Calculations on In2S5 (C2/m, No. 12) with HSE06+D3 yield a computed VBM–CBM gap of 1.93 eV.
With r2SCAN-L, we obtain for ZrCu2Te3 (C2/m, No. 12) (remark: doubtful: the gap is so narrow that the bands may be crossed or inverted) a computed VBM–CBM gap of 0.08 eV.
With HSE06, we obtain for a film with its surfaces parallel to the (110) planes of Cu2RhHf3 (≈9-Å-thick layer, film plane {110} in the underlying cubic frame, outermost Cu exchanged for Ag) a computed VBM–CBM gap of 0.00 eV.
With HSEsol, we obtain for Ni3PtFeMn (P4mm, No. 99) a computed VBM–CBM gap of 0.00 eV.
With r2SCAN, we obtain for AgKSe (P4/nmm, No. 129) a computed VBM–CBM gap of 0.94 eV.
Calculations on zinc-blende FeN (F-43m) with PBEsol+SOC yield a computed VBM–CBM gap of 0.00 eV.
With HSE06, we obtain for the (11-20) surface of YSiO (R-3m) (3.8 Å film) a computed VBM–CBM gap of 0.73 eV.
Experiment gives bulk PtCaAs (I41md) a band gap of 0 eV (a metal, no gap). With HSE06, we obtain for PtCaAs (11-20) (P-6m2, No. 187) (4.2 Å slab) a computed VBM–CBM gap of 0.00 eV.
With HSE03+SOC, we obtain for Hf2ScSi2 (P4/mbm, No. 127) a computed VBM–CBM gap of 0.00 eV.
With HSE03+SOC, we obtain for In2IrBa (0 0 1) (Cmcm, No. 63) (8.1 Å slab) a computed VBM–CBM gap of 0.00 eV.
With PBEsol, we obtain for the (10-10) surface of MgNi2In (P63/mmc) (7.4 Å film) a computed VBM–CBM gap of 0.00 eV.
Calculations on ordered MgSe0.2S0.6Te0.2 (Cm, No. 8) with HSE06 yield a computed VBM–CBM gap of 2.72 eV.
With HSE12s, we obtain for the (11-20) surface of ZrNiSi (P63mc) (6.0 Å film) a computed VBM–CBM gap of 0.00 eV.
With TM, we obtain for PbSn3La4O4 (I4mm, No. 107) a computed VBM–CBM gap of 0.00 eV.
With PBEsol+DMFT, we obtain for VLuO3 perovskite a computed VBM–CBM gap of 0.94 eV.
Experimentally, CoAg2Ba2O2Se2 (I4/mmm) has a band gap of 1.49 eV (optical). Calculations on CoAg2Ba2O2Se2 (I4/mmm, No. 139) with PBEsol+DMFT yield a computed VBM–CBM gap of 1.01 eV.
With HSE06, we obtain for Y2AgSe (Cmcm) a computed VBM–CBM gap of 0.00 eV.
Calculations on the (100) surface of MnAg3S4 (I-42m) (14.0 Å film) with HSE12s yield a computed VBM–CBM gap of 0.00 eV.
When MnAgO2 (C2/m) is measured, the band gap is 1.43 eV (powder, indirect optical transition). Calculations on MnAgO2 (C2/m, No. 12) with TM (remark: not the ground state) yield a computed VBM–CBM gap of 0.15 eV.
With HSE06+D3(BJ), we obtain for a 2D sheet of CuPdBr6 (C2/m, No. 12) (2L) a computed VBM–CBM gap of 1.46 eV.
With HSE06, we obtain for In4Ni3 (C2/m, No. 12) a computed VBM–CBM gap of 0.00 eV.
Calculations on SnAuCd (F-43m, No. 216) with MS-PBEl yield a computed VBM–CBM gap of 0.00 eV.
Calculations on Pb4GeTe5 (1 1 0) (I4, No. 79) (7.1 Å slab) with HSE06 yield a computed VBM–CBM gap of 1.67 eV.
Calculations on ordered AlP0.8As0.2 (0 1 0) (Cm, No. 8) (7.8 Å slab) with HSE06 yield a computed VBM–CBM gap of 2.04 eV.